DFT results

Compound, Symmetry, Case, experiment, Method, Remark, Result
Cd4FeOSe4, "I-4, no. 82", "(100) surface, film thickness 9.1 Å", -, DFT (r2SCAN), -, spin polarisation in the vicinity of the Fermi level -98.11 %; maximum site-projected spin moment 3.393 Bohr magnetons
fluorite plutonium dioxide, -, "V_O (q = 0), periodic cell with 24 atoms", -, hybrid DFT (HSE06), doubtful, spin polarisation in the vicinity of the Fermi level 100 %
CoIn2, -, "film with its surfaces parallel to the (101) planes, thickness ≈ 8 Å, Fe substituted for the outermost Co", -, DFT (r2SCAN), -, spin polarisation in the vicinity of the Fermi level -37.78 %; maximum site-projected spin moment 2.603 Bohr magnetons
NbCo4Al, "F-43m, no. 216", "vanadium incorporated on the niobium sublattice, sublattice concentration 1/4", -, DFT (PBEsol), doubtful, spin polarisation in the vicinity of the Fermi level -19.74 %; total spin magnetic moment of the cell 5.843 Bohr magnetons
InCoF6, "R-3, no. 148", "Co_In (q = 0), periodic cell with 32 atoms", -, DFT (r2SCAN), doubtful: the cell's symmetry or starting geometry may have kept it from a lower structure, spin polarisation in the vicinity of the Fermi level -97.08 %
MgVGaO4, "Imma, no. 74", "Vac_O (q = 0) (next to 1 Ga, 1 Mg and 2 V), periodic cell with 28 atoms", -, DFT (r2SCAN), -, spin polarisation in the vicinity of the Fermi level 99.95 %; total spin magnetic moment of the cell 8 Bohr magnetons; maximum site-projected spin moment 1.610 Bohr magnetons
Nb3MnSe6, "P6322, no. 182", "Sb_Nb (site 2 of 2), sublattice concentration 1/12", -, hybrid DFT (HSE06), "doubtful: the average over energy may be far from the value at the Fermi level itself, and can even change the other way", spin polarisation in the vicinity of the Fermi level 36.98 %
UPtGa5, "P4/mmm, no. 123", -, "ordered moment = 0.24 μB (for U, neutron diffraction)", DFT (LDA), not the ground state; doubtful, spin polarisation in the vicinity of the Fermi level 29.21 %; maximum site-projected spin moment 0.710 Bohr magnetons
Pd3Cu, -, "film with its surfaces parallel to the (0001) planes, thickness ≈ 9 Å, Mn substituted for the outermost Cu", -, DFT (PBEsol), -, spin polarisation in the vicinity of the Fermi level -3.85 %; maximum site-projected spin moment 4.110 Bohr magnetons
B2 VRu, "Pm-3m, no. 221", "Mn_V, dopant: Mn, 25%", -, r²SCAN+rVV10, -, spin polarisation in the vicinity of the Fermi level 49.53 %; total spin magnetic moment of the cell 5.242 Bohr magnetons; maximum site-projected spin moment 3.612 Bohr magnetons
EuGa2Al2, "I4/mmm, no. 139", "(100) surface, film thickness 6.3 Å", -, DFT (r2SCAN), doubtful, spin polarisation in the vicinity of the Fermi level 46.84 %
CoPtNi2, "I-4m2, no. 119", "(100) surface, film thickness 3.6 Å", -, DFT (r2SCAN), -, spin polarisation in the vicinity of the Fermi level -66.34 %; maximum site-projected spin moment 2.206 Bohr magnetons